Computed values

According to G0W0 from r²SCAN (with r²SCAN's spin-orbit coupling added), cubic ZnIn2S4 (Fd-3m) has a calculated lowest direct G₀W₀ quasiparticle gap including SOC of 2.71 eV and a calculated offset of the smallest direct gap above the band gap in G0W0 with SOC of 0.12 eV.
At the r2SCAN level, K2Ge2TaNbO10 (Pc, No. 7) shows a net magnetic moment μ of 0.00 μ_B/atom.
According to r²SCAN+rVV10, the (40-1) surface of PdSiS3 (C2/m) has a specific surface energy of 0.17 J/m².
In experiments on MnSe (Fm-3m), the band gap is 2.5 eV (NaCl type). In experiments on MnSe (F-43m), the band gap is 3.4 eV (film). According to HSE06, rock-salt MnSe has a calculated minimum vertical gap between the valence and conduction bands of 3.07 eV and a calculated energy gap including spin-orbit interaction of 2.25 eV.
At the HSE06 level, PbThMo10Re2Se6S10 (P-1, No. 2) shows a calculated minimum vertical gap between the valence and conduction bands of 1.54 eV.
According to r2SCAN, Mo2Si (I4/mcm, No. 140) has a shear modulus G of 129 GPa and a Young's modulus of 333 GPa.
According to r²SCAN+rVV10, MgZnSe2 (P-4m2, No. 115) has a volume of 24.2 Å³/atom.
At the Boltzmann equation in r²SCAN+U level, Co2Mn5O8 (P21, No. 4) (temperature: 300) shows a mean relative phonon linewidth at 300 K (BTE, r2SCAN+U) of 2.20 % and a wave-like tunneling fraction of the lattice thermal conductivity at 300 K from the Boltzmann transport equation with r2SCAN+U of 15.08 %.
According to DD-r²SCANH with spin-orbit coupling, Na3BiSe3 (I-43m) has an offset of the lowest direct gap above the band gap computed with DD-r²SCANH of 0.00 eV.
At the r2SCAN level, HgTaS2 (P63/mmc, No. 194) shows a square root of the Fermi-surface average of v_F² of 3.77 10⁵ m/s, an ωp,a of 3.78 eV, a b-axis plasma energy ħω_p of 3.78 eV and a plasma frequency along the c axis of 0.85 eV.
At the r2SCAN level, La2NiIr3 (R-3m, No. 166) shows an αV/3 at 300 K (r2SCAN, full QHA) of 10.2 10⁻⁶/K, a fraction of the positive contribution to thermal expansion canceled by modes with negative Grüneisen parameters at 300 K (r2SCAN) of 0.00 % and a r2SCAN mismatch in average coefficient of linear thermal expansion over 300–1000 K against a target of 8 × 10⁻⁶/K of 1.9 10⁻⁶/K.
According to r2SCAN, RuRhAl5Si (P-6m2, No. 187) has a shear modulus G of 54 GPa and a Young's modulus of 146 GPa.
According to r²SCAN with the gap of HSE06, with independent particles, Lu4TiSn3O14 (R-3m, No. 166) has a max. principal optical refractive index extrapolated to zero photon energy of 2.01 and a single-oscillator energy E0 of 9.8 eV.
At the r2SCAN level, TaNiGa (P63/mmc) shows a volume of 14.1 Å³/atom.
At the r2SCAN level, SrCaAuBi (101) (P4/nmm, No. 129) shows an ionization energy of 3.18 eV.
At the r²SCAN+rVV10 level, CdBe2Te3 (110) (Cmc21, No. 36) shows a specific surface energy of 0.44 J/m².